DFT results

Within DFT-PBEsol, AlGaP2S8 (space group C2) is found to have a lowest optical phonon frequency at Γ (imaginary shown as negative) of 56.71 cm^-1.
PbSi5Ge6 (space group P3m1) was studied in PET-OMat-S (machine-learned potential), where its lowest optical phonon frequency at Γ (imaginary shown as negative) equals 27.52 cm^-1.
Within DFT-PBE, MgCdS2 (space group P3m1) (on the lattice of MgCdSe2) is found to have a lowest optical phonon frequency at Γ (imaginary shown as negative) of 73.47 cm^-1, a mean clamped-ion dielectric constant of 5.060 and a directionally averaged long-wavelength refractive index of 2.249.
Within DFT-PBE, RhCoAl2 (space group P4/mmm) is found to have a lowest optical phonon frequency at Γ (imaginary shown as negative) of 162.3 cm^-1.
L12 PtNi3 (space group Pm-3m) (pressurized to 4 GPa) was studied in PET-OMat-S (machine-learned potential), where its lowest optical phonon frequency at Γ (imaginary shown as negative) equals 156.3 cm^-1.
Within DFT (LDA), wurtzite InSb (space group P63mc) is found to have a lowest optical phonon frequency at Γ (imaginary shown as negative) of 29.77 cm^-1.
Within PET-MAD-S 1.6 (machine-learned potential), CuSbF4 (space group Cmmm) is found to have a lowest optical phonon frequency at Γ (imaginary shown as negative) of -195.4 cm^-1.
Pb2ZrHfO6 (space group Amm2) was studied in MACE-MPA-0 (machine-learned potential), where its lowest optical phonon frequency at Γ (imaginary shown as negative) equals -60.50 cm^-1.
Experiment gives Si3N4 (P63/m) an electronic permittivity of 4. willemite-II Si3N4 (space group I-43d) was studied in DFT-PBEsol, where its lowest optical phonon frequency at Γ (imaginary shown as negative) equals 272.7 cm^-1 and its mean clamped-ion dielectric constant equals 4.743.
Within DFT-PBEsol, ideal beta-cristobalite SiO2 (+2.4% uniaxial strain parallel to [111]) is found to have a lowest optical phonon frequency at Γ (imaginary shown as negative) of -89.01 cm^-1.
Mn6AgZnN2 (space group P4/mmm) was studied in MACE-MPA-0 (machine-learned potential), where its lowest optical phonon frequency at Γ (imaginary shown as negative) equals 107.8 cm^-1.
Within PET-OMat-S (machine-learned potential), GeSi2 (space group Imma) (at 6 GPa) is found to have a lowest optical phonon frequency at Γ (imaginary shown as negative) of 93.91 cm^-1.
Within DFT-PBEsol, beta-LiAl is found to have a lowest optical phonon frequency at Γ (imaginary shown as negative) of 275.7 cm^-1.
Within DFT-PBEsol, a two-dimensional structure of SbI3 (-1.6% equibiaxial in-plane strain) is found to have a lowest optical phonon frequency at Γ (imaginary shown as negative) of 29.04 cm^-1.
InGa3TeSe3 (space group P3m1) (sheared by +2.4% between the [1-100] and [11-20] axes) was studied in MACE-MPA-0+D3(BJ) (machine-learned potential), where its lowest optical phonon frequency at Γ (imaginary shown as negative) equals 20.56 cm^-1.
Within PET-MAD-S 1.6 (machine-learned potential), CsTlIBr (space group P4/mmm) is found to have a lowest optical phonon frequency at Γ (imaginary shown as negative) of -41.76 cm^-1.
SnGe (space group P63mc) (+1.6% [11-20] uniaxial strain, lateral dimensions fixed) was studied in DFT-r2SCAN, where its lowest optical phonon frequency at Γ (imaginary shown as negative) equals 41.03 cm^-1.
Within Stillinger-Weber (force field), Hg6S2Se3Te (space group P3m1) is found to have a lowest optical phonon frequency at Γ (imaginary shown as negative) of 21.73 cm^-1.
Within DFT-PBE, SnSiGe2 (space group Pmm2) (pressurized to 1 GPa) is found to have a lowest optical phonon frequency at Γ (imaginary shown as negative) of 65.59 cm^-1.
NbZn2 (space group Fd-3m) was studied in PET-MAD-S 1.6 (machine-learned potential), where its lowest optical phonon frequency at Γ (imaginary shown as negative) equals 101.0 cm^-1.
Within PBE+D3(BJ), In2PSb (space group P-4m2) is found to have a lowest optical phonon frequency at Γ (imaginary shown as negative) of 45.03 cm^-1.
Within PET-OMAD-S+D3(BJ) (machine-learned potential), 3R-WS2 (sheared by +3.6% between the [1-100] and [0001] axes) is found to have a lowest optical phonon frequency at Γ (imaginary shown as negative) of 286.8 cm^-1.
Within MACE-MPA-0 (machine-learned potential), cinnabar-type HgTe (pressurized to 2 GPa) is found to have a lowest optical phonon frequency at Γ (imaginary shown as negative) of 26.08 cm^-1.
NbSi3C4 (space group P3m1) was studied in MACE-MPA-0 (machine-learned potential), where its lowest optical phonon frequency at Γ (imaginary shown as negative) equals -48.20 cm^-1.